{"compound": "Na₃AcI₆", "space_group": "C2", "method": "the Bethe-Salpeter equation (on r2SCAN's bands)", "Bethe-Salpeter binding energy Eb of the first singlet exciton [eV]": 0.949, "E(first bright exciton) − E(S1) [meV]": 74, "total oscillator strength of the lowest bright exciton [per nm³]": 0.14, "first bright exciton's oscillator strength in its most strongly absorbed polarisation [per nm³]": 0.4, "E(S1) − E(T1) [meV]": 195.9}
{"compound": "Na₂BaSrH₆", "space_group": "R3", "method": "r²SCAN", "average volume per atom [Å3/atom]": 15.7}
{"compound": "Li7TaO4F4", "space_group": "I4/mmm", "method": "r²SCAN", "ΔHf [eV atom⁻¹]": -2.92}
{"compound": "Mg6Pd", "space_group": "I4/mmm", "method": "r²SCAN", "average volume per atom [Å3/atom]": 20.6}
{"compound": "NaGaS₂", "space_group": "Pna2₁", "method": "r²SCAN", "remark": "without LO-TO splitting", "ω_max(Γ) [1/cm]": 395}
{"compound": "PbTaBrF₆", "space_group": "Cm", "method": "r2SCAN with spin-orbit coupling", "spin splitting at the top of the valence band with the r2SCAN meta-GGA [meV]": 141, "r²SCAN spin-splitting energy ΔE at the CBM [meV]": 719, "valley splitting energy at the top of the valence band with the r2SCAN meta-GGA [meV]": 141}
{"compound": "HgAs₂O₆", "space_group": "P3̄1m", "method": "r²SCAN", "mh* along the heaviest direction [m0]": 1.33, "vertical energy spacing from the valence band edge to the next band below [eV]": 0.04, "minimum direct CB1–CB2 splitting near the CBM [eV]": 3.98, "minimum splitting between the top two valence bands near the VBM [eV]": 0.00}
{"compound": "BaI₂", "space_group": "P6̄2m", "experimental value": "BaI2 (C23, Pnma): density 5.15 g/cm³; BaI2 (Pnma): cohesive energy 237 kcal/mol", "method": "r²SCAN", "crystallographic density Dx [g cm⁻³]": 5.07, "energy relative to the most stable decomposition products [meV atom⁻¹]": -292, "atomization energy per atom [eV atom⁻¹]": 3.60}
{"compound": "LiNdTi₂O₆", "space_group": "Pmc2₁", "method": "r2SCAN, of the electrons alone, at long wavelengths", "optical refractive index": 2.270, "optical birefringence": 0.093}
{"compound": "Cs₂CrCl₆", "space_group": "Fm3̄m", "method": "r2SCAN+rVV10", "remark": "the magnetic order is undecided", "net spin moment [μ_B/atom]": 0.00}
{"compound": "Sc₂Hf₂O₇", "space_group": "Amm2", "method": "r²SCAN", "calculated E_gap [eV]": 3.86}
{"compound": "In₂ZrS₄Br₂", "space_group": "C2/m", "method": "r2SCAN+rVV10", "net spin moment [μ_B/atom]": 0.00}
{"compound": "rock-salt CaO", "space_group": "Fm-3m", "experimental value": "smallest direct gap 7.08 eV (assigned to Γ though others put the least direct gap at X, at an unstated temperature)", "method": "HSE", "calculated Eg (direct) [eV]": 5.73}
{"compound": "Ho₃MgC", "space_group": "Pm3̄m", "method": "r²SCAN", "remark": "4f moments left out", "net spin moment [μ_B/atom]": 0.22}
{"compound": "LiAg₂", "space_group": "P3̄m1", "method": "r2SCAN+rVV10", "calculated E_gap [eV]": 0.00}
{"compound": "CaPtP", "space_group": "I41md", "system": "wavelength: 800, thickness: 10", "method": "PBEsol, for the best-conducting or the mean polarisation", "remark": "above a zero of ε1 at 1.65 eV that is too damped to count", "Epl of the lowest plasmon mode (best-conducting or average polarization) [eV]": 14.29}
{"compound": "Cs₃Au₃Sb₂", "space_group": "R3̄m", "method": "DD-r2SCANH with spin-orbit coupling", "smallest vertical gap relative to the band gap Eg, both from DD-r2SCANH [eV]": 0.22}
{"compound": "SrMg₃Zn", "space_group": "P4/nmm", "method": "phonons alone in r2SCAN, at 300 K", "electron mean free path λ at room temperature (r2SCAN) [nm]": 16.7}
{"compound": "KLiSe3", "space_group": "Cmc21", "method": "r2SCAN+rVV10", "calculated E_gap [eV]": 0.34}
{"compound": "Lu₇Zr₃Sb₇", "space_group": "P4/nmm", "method": "r2SCAN+rVV10", "ΔHf [eV atom⁻¹]": -1.03}
{"compound": "double perovskite Ba₂LuNbO₆", "method": "GW (G0W0@r2SCAN)", "calculated E_gap [eV]": 4.87}
{"compound": "BaAl2O(BO3)2", "space_group": "R32", "method": "GGA-PBEsol", "net spin moment [μ_B/atom]": 0.00}
{"compound": "Mg₂PdH₆", "space_group": "Fm3̄m", "method": "r²SCAN", "crystallographic density Dx [g cm⁻³]": 3.73, "energy relative to the most stable decomposition products [meV atom⁻¹]": 222, "atomization energy per atom [eV atom⁻¹]": 2.42, "total density of states (TDOS) at EF [per eV per atom]": 0.10}
{"compound": "γ-ZnCl₂", "method": "HSE", "calculated Eg (direct) [eV]": 5.42}